DFT results

hexagonal dysprosia; PBEsol; N(E) within ~0.2 eV of EF 2.285 states/eV per atom; spin polarisation near the Fermi level -100 %; highest spin magnetic moment among all atomic sites 4.827 μ_B
Ba1 Br1 I1 (space group F-43m), at 4 GPa; HSE06; computed energy band gap 5.1 eV [experimental value: Ba1 Br1 I1 (Pnma) at ambient pressure: band gap = 5.58 eV (measured exciton peak)]
Ge1 Si1 Ta1 (space group I4mm), +2% strain along [110], no Poisson relaxation; PBEsol; electronic density of states at the Fermi level N(EF) 0.282 states/eV per atom; mean carrier speed at the Fermi energy 7.713 10⁵ m/s; E_strain 7.348 meV atom⁻¹; uniaxial stress (tension positive) 7.482 GPa
MgZn2O3 (space group I-4m2), -1.2% biaxial strain in the (001) plane; vdW-DF-C09; lowest zone-center optical phonon frequency (negative if imaginary) 131.3 1/cm
Ge1 O8 Zr3 (space group Pmmm); PET-MAD-S 1.6 (machine-learned potential); bulk elastic modulus 214 GPa
In2 S1 Se1, 2D slab, -1.2% equibiaxial in-plane strain; HSE06 (remark: doubtful); electron affinity (EA) 4.0 eV
Cu3Au-type Ni3Pt; PBE; D_calc 12.62 g/cm^3; mean nearest-neighbour distance 2.584 angstrom; cell length a 3.655 angstrom; average nearest-neighbor distance at the 12-coordinate Ni site 2.584 angstrom [experimental value: a = 3.67 Å (cP4)]
SnPb4SeTe4 (space group R3m); r2SCAN0; computed minimum direct energy gap 1.354 eV
AlBNP (space group P3m1), -3% biaxial strain in the (0001) plane; GW (G₀W₀@PBEsol); computed minimum direct energy gap 2.285 eV
Hf1 Si2 Ti1 (space group P21/m), +3.38% [010]/[100] shear strain; PBEsol; N(E) within ~0.2 eV of EF 0.273 states/eV per atom; E_strain 5.114 meV atom⁻¹; shear stress τ 3.027 GPa
S1 Te1 Zn2 (space group P3m1), +2.25% [1-100]/[11-20] shear strain; LDA; me* 0.11 m₀
O6 Ru1 Sn1 Sr2 (space group P4/mcc); SevenNet-0 (machine-learned potential); volume per atom 13 Å3/atom